Computed values

Formula	Symmetry	System	Functional	Remark	Result	experimental value
tetragonal Cs2HfClBr5	No. 107	lattice fixed to that of Cs2TiClBr5	vdW-DF-cx	-	computed bandgap energy 2.98 eV	-
cubic Sc3Al	No. 221	-	HSEsol	-	V/N 21.4 Å^3/atom	-
trigonal Na2CdSTe	No. 156	-	LDA	-	computed minimum direct band gap 1.198 eV	-
monoclinic NiSi2P3	No. 8	ordered Imm2 structure	MACE-MPA-0 (machine-learned potential)	-	V/N 17.2 Å^3/atom	-
monoclinic germanium	No. 12	-	r2SCAN	-	lowest zone-centre optic mode frequency (negative when imaginary) 56.04 cm^-1	-
monoclinic Mg2Fe2Ge2N	No. 12	(010)-plane biaxial strain: +1.5%, cell clamped out of plane	PBEsol+DMFT	-	computed bandgap energy 0.00 eV	-
cubic Laves phase YCo2	-	-	HSE06	-	net magnetization 0.63 μ_B/atom	YCo2 (amorphous): saturation moment per atom = 1.07 μB (approximate, moment per Co atom)
hexagonal Hf4CdGaN2	No. 187	-	r2SCAN	-	crystallographic density D_x 12.02 g/cm^3; avg. NN distance r_NN 2.415 Å; a-axis length 3.216 Å; c-axis length 14.26 Å; average distance from the Cd site to its 12 nearest neighbors 3.150 Å	-
monoclinic TaCoTe2	No. 14	at p = 3 GPa	rev-vdW-DF2	-	V/N 21.0 Å^3/atom	TaCoTe2 (P21/c) at ambient pressure: volume = 22.21 Å³/atom (298 K, diffraction)
monoclinic Zr3PdSi3	No. 12	-	WC	-	density of states within about 0.4 eV of the Fermi energy 0.461 states/eV per atom	-
orthorhombic Sr2PdLiAs2	No. 38	-	PBEsol	-	a-axis length 8.543 Å; cell parameter along the b axis 4.313 Å; c-axis length 7.489 Å; crystallographic density D_x 5.277 g/cm^3; avg. NN distance r_NN 2.749 Å	-
tetragonal TaW7	No. 123	-	EAM (force field)	without LO-TO splitting	maximum zone-center phonon frequency (no LO-TO splitting) 229 cm^-1	-
tetragonal NbCo3Al2	No. 123	-	PBEsol	-	C33 323.7 GPa; C44 135.2 GPa; polycrystalline Poisson's ratio ν (Hill average) 0.268; longitudinal sound velocity v_l (polycrystalline) 6.918 km s⁻¹; S-wave velocity of the polycrystalline material 3.897 km s⁻¹; θ_D from elastic constants 563.2 K	-
Mo3Co2NiSi3	P3m1	-	mBEEF	-	computed bandgap energy 0.00 eV	-
Ru9Al	P-6m2	-	MS1	-	density of states within about 0.2 eV of the Fermi energy 0.747 states/eV per atom	-
rhombohedral KRbSn2O3	No. 166	-	rSCAN	-	m_h* (harmonic average over directions) 0.230 m_e	-